Calculated properties

rock-salt ScAs (space group Fm-3m) (+2.4% biaxial strain in the (001) plane) was studied in PBEsol (remark: without LO-TO splitting), where its highest optical phonon frequency at Γ equals 258 cm^-1.
Within r²SCAN, AlAgTi (space group I4mm) (remark: without LO-TO splitting) is found to have a highest optical phonon frequency at Γ of 312 cm^-1.
Experiment gives unstrained KTaO3 (cubic perovskite, Pm-3m) a highest zone-centre phonon of 838 cm⁻¹ (295 K, infrared reflectance). potassium metatantalate (space group Pm-3m) (ε_[001] = -4.5%, uniaxial) was studied in PBEsol (remark: without LO-TO splitting), where its highest optical phonon frequency at Γ equals 712 cm^-1.
Within PBEsol, GaBAsSb (space group R3m) (remark: without LO-TO splitting) is found to have a highest optical phonon frequency at Γ of 608 cm^-1.
Measurements on ZnO (P63mc) find a highest zone-centre phonon of 552 cm⁻¹ (the silent B1 mode, at 10 K, by inelastic neutron scattering, on a single crystal). Within PBEsol, wurtzite zinc monoxide (remark: without LO-TO splitting) is found to have a highest optical phonon frequency at Γ of 532 cm^-1.
Within PBEsol, AlBN<sub>2</sub> (space group R3m) (ε_[0001] = -1%, uniaxial) (remark: without LO-TO splitting) is found to have a highest optical phonon frequency at Γ of 1041 cm^-1.
Experimentally, LiCl (Fm-3m) has a highest zone-centre phonon of 201 cm⁻¹ (film, far-infrared transmission). rock-salt LiCl (space group Fm-3m) (at 4 GPa) was studied in PBEsol (remark: without LO-TO splitting), where its highest optical phonon frequency at Γ equals 284 cm^-1.
Mo<sub>2</sub>CSi (space group P-6m2) was studied in PET-OMAD-S (machine-learned potential) (remark: without LO-TO splitting), where its highest optical phonon frequency at Γ equals 636 cm^-1.
TaWTiC (space group P-6m2) was studied in PET-OMAD-S (machine-learned potential) (remark: without LO-TO splitting), where its highest optical phonon frequency at Γ equals 676 cm^-1.
In the lab, unstrained GaAs (F-43m) shows a highest zone-centre phonon of 269.1 cm⁻¹ (polycrystal, 295 K, micro-Raman). zinc-blende gallium monoarsenide (space group F-43m) (ε_[110] = +2.4%, uniaxial) was studied in PET-OMAD-S (machine-learned potential) (remark: without LO-TO splitting), where its highest optical phonon frequency at Γ equals 255 cm^-1.
VTiSi<sub>2</sub> (space group P4/mmm) was studied in MACE-MPA-0 (machine-learned potential) (remark: without LO-TO splitting), where its highest optical phonon frequency at Γ equals 380 cm^-1.
Within LDA, hcp elemental cadmium (pressurized to 3 GPa) (remark: without LO-TO splitting) is found to have a highest optical phonon frequency at Γ of 138 cm^-1.
TiSiC<sub>2</sub> (space group P3m1) (ε_[0001] = +1%, uniaxial) was studied in PBEsol (remark: without LO-TO splitting), where its highest optical phonon frequency at Γ equals 719 cm^-1.
When unstrained MgO (rocksalt, Fm-3m) is measured, the highest zone-centre phonon is 396 cm⁻¹ (single crystal, 300 K, infrared spectroscopic ellipsometry). rock-salt magnesium monoxide (ε_[001] = -0.8%, uniaxial) was studied in PBEsol (remark: without LO-TO splitting), where its highest optical phonon frequency at Γ equals 420 cm^-1.
In experiments on RbBr (Fm-3m), the highest zone-centre phonon is 88 cm⁻¹ (film, far-infrared transmission). rubidium bromide (space group Fm-3m) (with the lattice vectors of KBr) was studied in PBE (remark: without LO-TO splitting), where its highest optical phonon frequency at Γ equals 105 cm^-1.
Mg<sub>2</sub>CaP<sub>2</sub> (space group P-3m1) was studied in LDA (remark: without LO-TO splitting), where its highest optical phonon frequency at Γ equals 336 cm^-1.